Simulation summary

crystal	symmetry	system	method	remark	result	measured
ReAlPb	#107	-	r2SCAN meta-GGA	-	volume 17.6 Å³/atom	-
La₆AsP₃	#8	-	HSE06 hybrid DFT	-	density of states within about 0.4 eV of the Fermi level 0.567 states/eV per atom; energy of mixing from La3P2 and La3As2 in the P-3m1 structure 1.863 meV/atom	-
InAlTe2	Cc	-	DFT (PBEsol)	-	formation energy -0.29 eV/atom	-
Pd₂GeSi	#225	-	MS2	-	volume 14.4 Å³/atom	-
ScPtZn	I4mm	-	TM	-	formation energy -0.79 eV/atom	-
Ti₁₀CdIn	#12	-2% strain applied along the [100] axis	r2SCAN meta-GGA	-	longest distance from Cd to its first shell of neighbours 2.988 Å; mean transverse strain 0.832 %	-
In₅NAs₄	#44	-	vdW-DF-C09	-	volume 25.8 Å³/atom	-
BaAuZn2	R3m	-	r2SCAN meta-GGA	-	phonon-limited resistivity at 300 K 32.8 μΩ cm	-
Ir₅Au	#123	-	HSE06 hybrid DFT	-	calculated band gap 0.00 eV	-
rhombohedral barium bismuthate	-	+3.38% shear deformation between [11̄00] and [0001]	optB88-vdW	doubtful: the cells may differ in a second way, such as a distortion that only some of them made, so their differences needn't come from the stated change	calculated band gap 0.17 eV	-
Sc₂RuIr	#123	-	r2SCAN+rVV10	-	density of states within about 0.2 eV of the Fermi level 0.394 states/eV per atom; mean Fermi velocity 6.797 10⁵ m/s	-
BaPbSe₂	#123	-	rSCAN	-	mean electron effective mass 0.18 m_e	-
Hf₂Ru	#123	using the Ta₂Ru cell parameters	r2SCAN meta-GGA	-	mean distance to the nearest neighbour 2.744 Å; mean distance from the Hf site to its 8 nearest neighbours 2.809 Å	-
Ba₄Hf₃O₁₀	#139	pressurized to 8 GPa	HSE06 hybrid DFT	-	calculated band gap 5.28 eV	-
TaNb₅S₆	#162	-	DFT-LDA	-	density of states within about 0.4 eV of the Fermi level 0.590 states/eV per atom	-
SrIn₂I₄	#12	pressurized to 4 GPa	DFT (PBEsol)	-	static dielectric constant 25.7	-
Ba2ScRuO6	Fm-3m	-	DFT (PBEsol)	not the ground state	volume 13.2 Å³/atom	-
FrScSe2	R-3m	-	r2SCAN meta-GGA	-	calculated band gap 1.70 eV	-
Sr₂NiCuAs₂	#187	-	SevenNet-l3i5 (machine-learned potential)	-	volume 22.2 Å³/atom	-
Mg2Cd3S4Te	R3m	-	HSE06 hybrid DFT	-	volume 26.4 Å³/atom	-
MoPtAl₂	#123	-	r2SCAN meta-GGA	-	density 9.820 g/cm³; mean distance to the nearest neighbour 2.676 Å; lattice constant a 4.168 Å; lattice constant c 3.359 Å; mean distance from the Pt site to its 12 nearest neighbours 2.766 Å	-
MgSnSeO₆	#149	-	v2-sregTM	doubtful	hole mass (harmonic mean over directions) 3.876 m_e	-
Cs₂ThAu₂Se₄	#12	-	r2SCAN+SOC	-	mean electron effective mass 0.31 m_e	-
BaTaO₃	#221	using the BaScO₃ cell parameters	HSE06 hybrid DFT	-	calculated band gap 0.00 eV	-
AlB2-type hafnium diboride	#191	-	r2SCAN+D3(BJ)+SOC	-	volume 9.8 Å³/atom	volume 9.90 Å³/atom (diffraction)
Mg₂AlNbO₆	#146	-	DFT (PBEsol)	-	calculated smallest direct gap 3.948 eV	-
YLu₃Ag₂O₄	#38	-	DFT (PBEsol)	-	bulk modulus 90 GPa	-
Ag6N2O6SeS	R3	-	MN12-SX	-	calculated band gap 2.27 eV	-
BaZnTiSe₄	#125	-	DFT (PBEsol)	-	static dielectric constant 9.2	-
Zr₄Ga₂CN	#164	-	PET-MAD-S 1.6 (machine-learned potential)	-	formation energy -1.07 eV/atom	-
HfTiSi₂	#31	-	HISS	-	density of states within about 0.2 eV of the Fermi level 0.175 states/eV per atom	-
TiZrCu	#107	-	DFT-LDA	-	density of states within about 0.2 eV of the Fermi level 0.681 states/eV per atom; mean Fermi velocity 3.261 10⁵ m/s; Drude plasma energy (mean over directions) 3.567 eV; Drude plasma energy (in the basal plane) 3.692 eV; Drude plasma energy (along c) 3.303 eV; resistivity times mean free path, ρλ (mean over directions) 15.60 10⁻¹⁶ Ω m²	-